DFT results

TASK run on Na₃AlTe₃ (space group P2₁/c) finished: computed excess of the least direct gap over the band gap in TASK = 0.12 eV
DFT-r2SCAN run on LiCd2AlSiP4 (space group C2), (021) surface finished: surface energy = 0.75 J/m2
DFT-r2SCAN run on Mg₄Pd₁₂B (space group Im3̄m), V_Mg[0], Mg-rich growth conditions finished: formation energy = 3.21 eV
r2SCAN+rVV10 run on La (space group P4/mmm) finished: magnetic moment = 0.00 μB/atom
DFT-r2SCAN run on KBa₃Sr₄Ir₄Ta₄O₂₄ (space group P4̄2m), V_O[0], O-rich growth conditions finished: formation energy = 4.05 eV
r2SCAN+rVV10 run on NaPrTe₂ (space group R3̄m) (remark: 4f moments left out) finished: magnetic moment = 0.00 μB/atom
HSEsol run on Sr7HgSc16Se32 (space group P1) finished: formation energy = -1.98 eV/atom
r2SCAN+D4 run on pilsenite (Bi₄Te₃) (space group R3̄m) finished: magnetic moment = 0.00 μB/atom
DFT-HSE06 run on RbNaCaLu₄O₈ (space group P2₁/m) finished: computed band gap = 5.38 eV
DFT-r2SCAN run on La₇Tl (space group Fm3̄m) finished: formation energy = -0.12 eV/atom
DFT-r2SCAN run on ScCo₂B₂ (space group I4/mmm), (1 0 3) surface plane, without spin polarization finished: work function = 4.18 eV
r2SCAN+rVV10 run on brannerite-type ThTi₂O₆ finished: bulk modulus = 164 GPa
DFT-r2SCAN run on K5InMo4O16 (space group C2/c) finished: volume = 16.3 Å³/atom [experiment: K5InMo4O16 (Cc): volume 16.25 Å³/atom (diffraction)]
DFT-r2SCAN run on GdAg₁₁GaAs₃Se₁₆ (space group Cm) (remark: the magnetic order is undecided) finished: magnetic moment = 0.22 μB/atom
DFT-r2SCAN run on ScTi₂N₂ (space group Immm), (1 0 3) surface plane finished: work function = 3.05 eV
DFT-r2SCAN run on Ag3SbO4 (space group P4122), (001) surface finished: surface energy = 0.72 J/m2
DFT-r2SCAN run on HfCd (space group P3̄m1) finished: density = 11.00 g/cm³, energy above competing phases = 69 meV/atom, cohesive energy = 3.74 eV/atom, states at Fermi level = 0.54 per eV per atom
DFT-r2SCAN run on Ra₂Zr₆N₉ (space group P1̄), (1 0 0) surface plane finished: work function = 2.60 eV
DFT-r2SCAN run on SO₃ (space group P2₁2₁2₁) finished: magnetic moment = 0.00 μB/atom
r2SCAN+rVV10 run on HgAu2SnTe4 (space group I-42m) finished: formation energy = -0.07 eV/atom
a learned potential, on a structure that the potential relaxed and DFT didn't run on Na2Pd6Si (space group Fm-3m) finished: volume by a learned potential, on a structure that it relaxed and DFT didn't = 16.34 Å³ per atom, formation energy by a learned potential, on a structure that it relaxed and DFT didn't = -0.284 eV per atom, energy above rivals by a learned potential, on a structure that it relaxed and DFT didn't = 56 meV per atom
DFT-r2SCAN run on TiSi₂P₄ (space group R3m) finished: magnetic moment = 0.00 μB/atom
DFT-r2SCAN run on TaZn2P3 (space group Cmc21) finished: density = 5.33 g/cm³, energy above competing phases = 280 meV/atom, cohesive energy = 3.77 eV/atom
r2SCAN+rVV10 run on Y7N3Te6 (space group P-31m) finished: formation energy = -1.52 eV/atom
DFT-r2SCAN run on CuHf₂N₃ (space group R3̄m), (0001) surface plane finished: surface energy = 1.41 J/m2
DFT-r2SCAN run on PtRhO₂ (space group P6₃/mmc) finished: volume = 11.9 Å³/atom
DFT-r2SCAN run on Ba2Ta2O7 (space group Cmcm) finished: formation energy = -3.29 eV/atom
DFT-PBEsol run on La₆Ce₃N₁₀ (space group C2/m) finished: density = 6.76 g/cm³
DFT-r2SCAN run on Co₅Al₄Si (space group P4/mmm) finished: density = 6.44 g/cm³, energy above competing phases = 15 meV/atom, cohesive energy = 4.78 eV/atom, states at Fermi level = 0.31 per eV per atom
r2SCAN+rVV10 run on Bi₃Mn₂SbSeS₇ (space group Cm) finished: shear modulus = 18 GPa, Young's modulus = 46 GPa
r2SCAN+U+rVV10 run on CuSeO4 (space group P-1) finished: shear modulus = 27 GPa, Young's modulus = 68 GPa
DFT-r2SCAN run on Fe₂IrAl₂ (space group I4/mmm), (1 0 5) surface plane finished: work function = 4.71 eV